formula	symmetry	system	method	remark	result	measured
Ru2Ni2Cu	C2/m, #12	-2.4% biaxial strain in the (100) plane	DFT (PBEsol)	-	density of electronic states g(E) within roughly 0.2 eV on either side of the Fermi level 1.116 states/eV per atom; strain energy E_s 18.77 meV per atom; average in-plane stress (σ_xx + σ_yy)/2 (tensile > 0) -10.80 GPa	-
2H-SiC	P63mc	+3.38% shear strain between [0001] and [1-100]	SCAN	-	theoretical bandgap 2.6 eV	unstrained SiC (2H, P63mc): band gap 3.3 eV
In2GaN2As	Imm2	-	DFT (PBEsol)	-	cell volume per atom 17 Å3/atom	-
NiCu2AuSn2	I4mm, #107	-	DFT (PBE)	-	density of electronic states g(E) within roughly 0.2 eV on either side of the Fermi level 0.360 states/eV per atom	-
omega-phase Hf	-	-	DFT (PBEsol)	-	c13 46.41 GPa; c33 254.4 GPa; c44 51.42 GPa; Poisson's ratio from the Hill-averaged bulk and shear moduli 0.260; longitudinal sound velocity v_l (polycrystalline) 3.814 km/s; isotropic aggregate V_S 2.171 km/s	Hf (P63/mmc): longitudinal speed of sound 3671 m/s; Hf (hcp, P63/mmc): Poisson's ratio 0.289, transverse speed of sound 2000 m/s
WMoSe4	P-6m2	+0.75% biaxial strain in the (0001) plane	PBE+D3(BJ)	-	strain energy E_s 1.450 meV per atom; average in-plane stress (σ_xx + σ_yy)/2 (tensile > 0) 1.653 GPa	-
Co7Cu	C2/m, #12	-	DFT (PBEsol)	-	formation enthalpy 0.1 eV atom⁻¹	-
rutile GeO2	P42/mnm, #136	at 12 GPa	PBE+SOC	-	directional harmonic mean hole mass ⟨1/m_h*⟩⁻¹ 1.246 m₀	-
SiGe	P63/mmc, #194	-	MACE-MPA-0 (machine-learned potential)	-	shear modulus (VRH average) 21.51 GPa; Young's modulus (Voigt–Reuss–Hill average) 59.00 GPa; relative energy vs. the Imm2 polymorph 335.3 meV per atom	-
Pb2SnTiO6	R3m, #160	-	LAK	-	CBM effective mass 1.19 m₀	-
TaMoSe2Te2	P-6m2	+2.4% biaxial strain in the (0001) plane	SCAN	-	density of electronic states g(E) within roughly 0.2 eV on either side of the Fermi level 0.590 states/eV per atom	-
BaSrMgReO6	F-43m, #216	+0.75% uniaxial strain along [001]	PET-OMat-S (machine-learned potential)	-	cell volume per atom 13 Å3/atom	-
In3Al2As2Sb3	Imm2, #44	+4.5% shear strain between [010] and [100]	CHGNet 0.3.0 (machine-learned potential)	-	strain energy E_s 0.402 meV per atom; shearing stress (τ) 0.092 GPa	-
rock-salt CaS	Fm-3m	+1.2% biaxial strain in the (111) plane	PET-OMat-S (machine-learned potential)	-	cell volume per atom 24 Å3/atom	unstrained CaS (Fm-3m): volume 23.03 Å³/atom (diffraction)
Cu4GeSiO8	I-4, #82	-	r2SCAN meta-GGA	doubtful: it includes the strain energy of another functional's geometry	formation enthalpy -1.3 eV atom⁻¹	-
Ba2TiSnO6	P4/mmm, #123	-	MACE-MPA-0+D3(BJ) (machine-learned potential)	-	formation enthalpy -2.9 eV atom⁻¹	-